[HSE] RbGa₃O₅ [Pmma]: calculated band gap = 3.98 eV
[r²SCAN] ScHf₈TiN₁₂ [C2/m], (132) surface: surface energy = 1.39 J/m²
[r²SCAN] HfRh [Cmcm]: formation energy = -0.90 eV per atom; vs lab value: HfRh (Pm-3m): formation enthalpy = -192 kJ/mol (give or take 0.023)
[r2SCAN+rVV10] 2H-TaSe2 [P63/mmc]: density = 8.35 g/cm³, energy above competing phases = -72 meV/atom; vs lab value: density = 8.66 g/cm³ (2H)
[r²SCAN] La₄PtCu₂Si₃HCl [R3m]: formation energy = -1.04 eV per atom
[a learned potential, on slabs that it relaxed and DFT didn't] Ca₃Cu₂O₄Cl₂ [I4/mmm]: mean surface energy of the equilibrium shape, from slabs that a learned potential relaxed and DFT didn't = 0.44 J/m², share of the equilibrium shape on its main form of face, from slabs that a learned potential relaxed and DFT didn't = 71 %, flatness of the equilibrium shape, from slabs that a learned potential relaxed and DFT didn't = 4.71, elongation of the equilibrium shape, from slabs that a learned potential relaxed and DFT didn't = 1, sphericity of the equilibrium shape, from slabs that a learned potential relaxed and DFT didn't = 0.63
[r²SCAN] Ti₂₉TaN₃₁ [P3m1]: bulk modulus = 295 GPa
[r²SCAN] Hf₃CuC₂ [P6₃/mmc]: bulk modulus = 169 GPa
[r2SCAN+rVV10] TaMo2Te5I [Pmmn], orbitals: I Mo Ta Te: share of Ta d at the top of a free layer's filled states = 29 %, share of Te s at the top of a free layer's filled states = 0.00 %, share of Te p at the top of a free layer's filled states = 11 %, share of I s at the bottom of a free layer's empty states = 0.00 %, share of I p at the bottom of a free layer's empty states = 0.00 %, share of Mo s at the bottom of a free layer's empty states = 4 %
[r²SCAN] CoNi₄Sb₄Te [Cmcm]: formation energy = -0.20 eV per atom
[HSE] Mg₂SbI [I4̄2d]: calculated least direct gap = 2.44 eV, calculated band gap with spin-orbit coupling = 2.21 eV
[r2SCAN+U] CuNbO₃ [C2/m]: volume = 14.5 Å³ per atom; vs lab value: volume = 13.54 Å³/atom (diffraction)
[r²SCAN] Sr4CuFeO8 [Cmmm]: largest atomic moment = 2.62 μB, magnetisation = 0.00 T, size of the spin polarisation at Fermi level = 0.00 %, lead of parallel spins over the best other order = -20.6 meV per magnetic atom
[DD-r2SCANH with spin-orbit coupling] Ta₃O₇I [Cmcm]: excess of the least direct gap over the band gap by DD-r2SCANH = 0.17 eV
[r²SCAN] ZrPdAu [Pnma]: volume = 17.9 Å³ per atom
[r2SCAN+U+rVV10] Ni₃(HNO₃)₂(NO₃)₆ [P2₁/c]: bulk modulus = 30 GPa
[r²SCAN] Nb₆CoGa₃ [Amm2], (021) surface: surface energy = 2.28 J/m²
[DD-r2SCANH with spin-orbit coupling] cadmium orthosilicate (Cd₂SiO₄) [Fd3̄m]: calculated band gap = 4.12 eV
[r²SCAN] silicon(IV) oxide (SiO₂) [C2/m], (001) surface: ionization energy = 8.44 eV; vs lab value: SiO2 (amorphous): ionisation energy = 9.4 eV
[r2SCAN+rVV10] NiTiF₈ [Pnma]: magnetic moment = 0.00 μB per atom
[r²SCAN] Ti₅Si₃O [P6₃/mcm], (101̄2) surface: surface energy = 2.15 J/m²
[r²SCAN] spinel magnesium gallium oxide [Fd3̄m]: density = 5.22 g/cm³, cohesive energy = 5.05 eV/atom; vs lab value: density = 5.298 g/cm³ (spinel, X-ray density)
[HSE] ZnIn₂SnN₄ [I4̄2m]: calculated least direct gap = 0.83 eV, calculated band gap with spin-orbit coupling = 0.83 eV
[the study of doping limits (r2SCAN, against HSE06's band edges)] LiAg2Mg4In2AlS10 [C2]: p-type doping limit above the valence-band top = 1.07 eV, n-type doping limit below the conduction-band bottom = 0.99 eV, lower doping limit = 0.99 eV